First-principles data

Compound & Symmetry & Case & Theory & Remark & Result & measured \\
\hline
WSSe & P-3m1 & under biaxial strain of -0.8% in the (0001) plane & PBEsol on HSE06 bands + spin-orbit coupling & doubtful & hole mobility perpendicular to the strained plane at 300 K 164.2 cm2/V·s & - \\
LaLuY₂O₆ & Pm & - & DFT (r2SCAN) & - & volume 14.0 Å^3/atom & - \\
antiperovskite La₃InO & Pm-3m & uniaxial strain ε = +1.5% along [110] & hybrid DFT (HSE06) & - & volume 26.4 Å^3/atom & - \\
YBiO₂I₂ & P4mm & under biaxial strain of +1% in the (001) plane & rVV10 & - & lowest zone-center optical phonon frequency (negative if imaginary) 43.58 cm⁻¹ & - \\
NbCo4Al & F-43m & +0.75% uniaxial strain along [001] & hybrid DFT (HSE06) & without LO-TO splitting & highest-frequency Γ mode without LO–TO splitting 397 cm⁻¹ & - \\
Zr5NbC2N4 & P-6m2 & - & PET-OMAD-S (machine-learned potential) & - & volume 11.8 Å^3/atom & - \\
PtNiCu2 & I4/mmm & - & PET-OMat-S (machine-learned potential) & - & lowest zone-center optical phonon frequency (negative if imaginary) 130.8 cm⁻¹ & - \\
BAl₆Sb₃As₄ & C2/m & - & DFT (r2SCAN) & - & lowest zone-center optical phonon frequency (negative if imaginary) -288.0 cm⁻¹ & - \\
CoPt₂Ni & P2/m & under biaxial strain of +1.2% in the (001) plane & hybrid DFT (HSE06) & - & average DOS within approximately ±0.2 eV of the Fermi level 0.298 states/eV per atom; spin polarization near the Fermi level -5.57 %; largest single-site spin moment (m_max) 2.275 μB; strain energy Es 5.197 meV per atom; average in-plane stress (σxx + σyy)/2 (tensile > 0) 4.884 GPa & - \\
Ti₄SiGe₃ & Cm & - & DFT-PBEsol & - & average DOS within approximately ±0.4 eV of the Fermi level 0.500 states/eV per atom; G_Hill 80.12 GPa; E_VRH 202.4 GPa; max. Γ phonon freq. (computed cell) 392.7 cm⁻¹; TiSi–TiGe mixing energy (Cmcm endmembers as reference) 7.378 meV per atom; Poisson's ratio from the Hill-averaged bulk and shear moduli 0.263 & - \\
GeSi₁₀C & P3m1 & under biaxial strain of +0.75% in the (11-20) plane & r2SCAN+rVV10 & - & strain energy Es 1.299 meV per atom; average in-plane stress (σxx + σyy)/2 (tensile > 0) 1.582 GPa & - \\
La₂CN₂O₂ & P-3m1 & - & PET-MAD-S 1.6 (machine-learned potential) & - & lowest zone-center optical phonon frequency (negative if imaginary) 82.05 cm⁻¹; mean κ_lat (T = 300 K) 5.671 W/m·K; 300 K lattice thermal conductivity (LTC) transverse to the c axis 6.844 W/m·K; lattice thermal conductivity parallel to c (300 K) 3.327 W/m·K; mean phonon thermal conductivity κph at 300 K, excluding phonon-isotope scattering 5.672 W/m·K & - \\
D03 Fe₃Al & - & biaxially strained by +3.6% in the (111) plane, cell otherwise fixed & MEAM (force field) & - & lowest zone-center optical phonon frequency (negative if imaginary) 199.9 cm⁻¹ & - \\
β-SrCN₂ & R-3m & under 6 GPa & TPSS & - & volume 16.0 Å^3/atom & SrCN2 (R-3m) at ambient pressure: volume = 17.12 Å³/atom (293 K, diffraction) \\
PNO & P3₂ & - & DFT-PBEsol & - & E_form -1.20 eV per atom & PNO (alloy, I-42d): formation enthalpy = -371.7 kJ/mol (298 K, high-temperature solution calorimetry in sodium molybdate melt) \\
Sr2AuAs & Fm-3m & - & DFT-PBEsol & without LO-TO splitting & highest-frequency Γ mode without LO–TO splitting 128 cm⁻¹ & - \\